Formula; Space group; Method; Average volume per atom [Å^3/atom]; lab value
K2CdF2Br2; P4/mmm; SevenNet-l3i5+D3(BJ) (machine-learned potential); 27.2; -
LiMg₂Ga; Fm3̄m; PBE+D3; 18.2; volume 17.72 Å³/atom (diffraction)